r²SCAN predicts that BaCeAuTe<sub>3</sub> (Cmcm) has a magnetization M of 0.2 Bohr magnetons per atom. r²SCAN predicts that Y<sub>3</sub>Pd (Cmcm) (at 6 GPa) has a computed VBM–CBM gap of 0.0 eV. Measurements on Y3Pd (Pnma) at ambient pressure find a band gap of 0 eV (metallic, no gap). r²SCAN gives H<sub>3</sub>GaNF<sub>3</sub> (Aem2) (+0.75% biaxial strain in the (010) plane) a unit-cell parameter a of 5.497 Å, a lattice constant b of 5.424 Å, a cell length c of 9.694 Å, a density ρ of 3.304 g/cm^3, a mean nearest-neighbour distance of 1.461 Å and a smallest first-neighbour distance of fluorine of 1.858 Å. Experiment gives H3GaNF3 (Aem2) a = 5.446, b = 5.446, c = 9.866 Å (diffraction, on the paper's own axes). PET-OMAD-S (machine-learned potential) predicts that PtIrGeSi (Pm) (+1.5% biaxial strain in the (010) plane) has a mean atomic volume of 15 Å^3/atom. GW (G0W0@HSE06) gives BaLaNiSbO6 (Cm) (at 2 GPa) a computed VBM–CBM gap of 4.9 eV. LDA gives TaIr (Pnma) (on the lattice of TaCo) a DOS within ~0.2 eV of E<sub>F</sub> of 0.477 states/eV per atom. GGA-PBEsol predicts that Co<sub>2</sub>NiPd<sub>3</sub> (P3m1) has a ΔH<sub>f</sub> of 0.1 eV per atom. SevenNet-0 (machine-learned potential) predicts that HfMn<sub>2</sub>P<sub>2</sub> (I4/mmm) has an isotropic shear modulus μ (Hill approximation) of 39.21 GPa, an isotropic Young's modulus in the Voigt–Reuss–Hill (VRH) scheme of 109.6 GPa, an elastic modulus C<sub>11</sub> of 219.1 GPa, an elastic modulus C<sub>12</sub> of 192.3 GPa, an elastic modulus C<sub>13</sub> of 141.3 GPa and an elastic modulus C<sub>33</sub> of 225.0 GPa. LDA gives In<sub>2</sub>Au<sub>2</sub>Sn<sub>3</sub> (I4/mmm) a DOS within ~0.2 eV of E<sub>F</sub> of 0.416 states/eV per atom. r²SCAN+D3(BJ) predicts that HfTiPt2S8 (P2/m) has a directionally averaged hole effective mass (harmonic mean) of 0.580 m_0. LDA predicts that PtSeO<sub>4</sub> (Cmcm) (at 7.5 GPa) (remark: doubtful) has a directionally averaged hole effective mass (harmonic mean) of 1.649 m_0. GFN1-xTB (tight binding) predicts that GaAlPAs (Pmm2) has a mean atomic volume of 22 Å^3/atom. r²SCAN predicts that WRuCu (I4mm) has a ΔH<sub>f</sub> of 0.2 eV per atom. GGA-PBEsol gives HfAg<sub>5</sub> (P4/mmm) a reflectivity R(λ = 589 nm) of 76.48 %, a refractive index n (λ = 589 nm) of 1.175 and an extinction coefficient at 193 nm of 1.521. GGA-PBEsol gives Ir2Co2RhAl5 (C2/m) a ΔH<sub>f</sub> of -0.8 eV per atom. GGA-PBEsol predicts that VMnIrCo (Pmmm) has a density ρ of 12.45 g/cm^3, a mean nearest-neighbour distance of 2.559 Å, a unit-cell parameter a of 3.614 Å, a lattice constant b of 3.623 Å, a cell length c of 3.636 Å and an average of the 12 shortest interatomic distances from the Co site of 2.563 Å. HSE06 gives HgInAsSe (R3m) a computed lowest direct bandgap of 0.225 eV. GGA-PBEsol gives boron nitride (F-43m) (+3.6% shear strain between [110] and [001]) a median energy of optical excitations of 12.15 eV, an elastic strain energy of 10.85 meV per atom and a stress in shear of 16.43 GPa. r²SCAN gives CrPt<sub>5</sub>P (P4/mmm) (spins parallel) a DOS within ~0.4 eV of E<sub>F</sub> of 0.655 states/eV per atom, a spin polarisation near the Fermi level of 63.32 % and a highest spin moment of any atom of 3.430 μB. r²SCAN predicts that BaPt<sub>4</sub>Ag (F-43m) has a mean atomic volume of 19 Å^3/atom. r²SCAN predicts that TiRuSi (Pnma) (-4.5% biaxial strain in the (001) plane, other dimensions held) has a DOS within ~0.4 eV of E<sub>F</sub> of 0.449 states/eV per atom, an elastic strain energy of 81.36 meV per atom and an average in-plane stress (σ<sub>xx</sub> + σ<sub>yy</sub>)/2 (tensile > 0) of -22.55 GPa. GGA-PBEsol predicts that Ni<sub>3</sub>Ag<sub>6</sub>Sn<sub>2</sub>Bi (P3m1) has a ΔH<sub>f</sub> of 0.1 eV per atom. LDA gives HfPd4Zn (F-43m) (remark: doubtful: it includes the strain energy of another functional's geometry) a ΔH<sub>f</sub> of -0.4 eV per atom. GGA-PBEsol gives TiCr2 (Fd-3m) (-2.4% uniaxial strain along [111]) (remark: doubtful: the k-mesh, or the interpolation on it, may be too coarse) a DOS within ~0.2 eV of E<sub>F</sub> of 0.543 states/eV per atom.